First-principles data

Calculations on Ca<sub>4</sub>Bi<sub>2</sub>Te in I-42d, tetragonal with r2SCAN+rVV10 yield a ΔE<sub>f</sub> of -1.32 eV atom⁻¹.
With HSE06, we obtain for SrLaGaO<sub>4</sub> in I4mm, tetragonal a ΔE<sub>f</sub> of -2.81 eV atom⁻¹.
Calculations on FeNiP in P-62m, hexagonal with r2SCAN yield a ΔE<sub>f</sub> of -0.38 eV atom⁻¹.
Calculations on inverse perovskite LiSrF<sub>3</sub> with r2SCAN yield a ΔE<sub>f</sub> of -3.77 eV atom⁻¹.
Calculations on NbMoSi<sub>4</sub> in P6<sub>4</sub>22, hexagonal with r2SCAN yield a ΔE<sub>f</sub> of -0.47 eV atom⁻¹.
Calculations on Pb<sub>4</sub>OF<sub>6</sub> in P-43m, cubic with r2SCAN yield a ΔE<sub>f</sub> of -2.30 eV atom⁻¹.
With PBEsol, we obtain for ZrMoRu<sub>2</sub>P<sub>2</sub> in P2<sub>1</sub>/m, monoclinic a ΔE<sub>f</sub> of -0.92 eV atom⁻¹.
With r2SCAN, we obtain for HoNiC in P4<sub>2</sub>/mmc, tetragonal a ΔE<sub>f</sub> of -0.50 eV atom⁻¹.
Calculations on TlAlO<sub>2</sub> in R32, rhombohedral with r2SCAN yield a ΔE<sub>f</sub> of -2.33 eV atom⁻¹.
Calculations on zinc-blende BP with r2SCAN+rVV10 yield a ΔE<sub>f</sub> of -0.49 eV atom⁻¹. When it is measured, the formation enthalpy is -115 kJ/mol (give or take 0.024, from β-rhombohedral boron and white phosphorus, at 298 K, by fluorine combustion calorimetry).
With r2SCAN, we obtain for Ti<sub>3</sub>OsGa<sub>5</sub>H in P-6, hexagonal (NSP calculation) a ΔE<sub>f</sub> of -0.34 eV atom⁻¹.
With r2SCAN, we obtain for K<sub>2</sub>Na<sub>2</sub>Mg<sub>3</sub>H<sub>10</sub> in I4/mmm, tetragonal a ΔE<sub>f</sub> of -0.32 eV atom⁻¹.
Calculations on Ta2AlC MAX phase in P63/mmc with r2SCAN yield a ΔE<sub>f</sub> of -0.59 eV atom⁻¹.
Calculations on Rb<sub>3</sub>GdO<sub>3</sub> in C2/m, monoclinic with r2SCAN yield a ΔE<sub>f</sub> of -2.03 eV atom⁻¹.
With optB86b-vdW, we obtain for Rb<sub>4</sub>In<sub>2</sub>O<sub>3</sub> in C2/m, monoclinic a ΔE<sub>f</sub> of -1.22 eV atom⁻¹.
With r2SCAN, we obtain for YF3 in P-3c1 a ΔE<sub>f</sub> of -4.46 eV atom⁻¹. Measurements on YF3 (Pnma) find a formation enthalpy of -1718.8 kJ/mol (298 K).
With r2SCAN, we obtain for Os<sub>3</sub>B<sub>4</sub> in P6<sub>3</sub>/mmc, hexagonal a ΔE<sub>f</sub> of -0.28 eV atom⁻¹.
With HSE06+D3, we obtain for MgGa2S4 in P-3m1 a ΔE<sub>f</sub> of -1.08 eV atom⁻¹.
With r2SCAN+rVV10, we obtain for InNbO<sub>4</sub> in P2/c, monoclinic a ΔE<sub>f</sub> of -2.56 eV atom⁻¹.
With r2SCAN, we obtain for Li<sub>5</sub>O<sub>2</sub>(OH) in P-1, triclinic a ΔE<sub>f</sub> of -1.84 eV atom⁻¹.
With r2SCAN, we obtain for Lu<sub>2</sub>Be<sub>2</sub>SiO<sub>7</sub> in P-42<sub>1</sub>m, tetragonal a ΔE<sub>f</sub> of -3.41 eV atom⁻¹.
With LDA, we obtain for AlRh5V6O24 in C2/m a ΔE<sub>f</sub> of -2.11 eV atom⁻¹.
With r2SCAN+rVV10, we obtain for TiVRe<sub>2</sub> in Fm-3m, cubic a ΔE<sub>f</sub> of -0.45 eV atom⁻¹.
With r2SCAN, we obtain for CoZnGe in P4/nmm a ΔE<sub>f</sub> of -0.05 eV atom⁻¹.
With r2SCAN, we obtain for BaRh in Pnma, orthorhombic a ΔE<sub>f</sub> of -0.22 eV atom⁻¹.
With r2SCAN, we obtain for LuCuIn in P-62m, hexagonal a ΔE<sub>f</sub> of -0.45 eV atom⁻¹.
Calculations on Ag<sub>2</sub>SeO<sub>4</sub> in Fddd, orthorhombic with r2SCAN yield a ΔE<sub>f</sub> of -0.54 eV atom⁻¹. As measured, it has a formation enthalpy of -421 kJ/mol.
With r2SCAN, we obtain for In3Pd4Sm in Im-3m a ΔE<sub>f</sub> of -0.62 eV atom⁻¹.
With r2SCAN, we obtain for GdPt in Pnma a ΔE<sub>f</sub> of -1.28 eV atom⁻¹. In the lab, it shows a formation enthalpy of -218.6 kJ/mol, or -1.133 eV/atom (powder, direct synthesis calorimetry).
Calculations on CaLuPd2 in P4/mmm with r2SCAN yield a ΔE<sub>f</sub> of -0.82 eV atom⁻¹.
With r2SCAN+rVV10, we obtain for SrMgOsO6 in P-31c a ΔE<sub>f</sub> of -2.00 eV atom⁻¹.
Calculations on AlSiS3 in R-3 with r2SCAN yield a ΔE<sub>f</sub> of -0.92 eV atom⁻¹.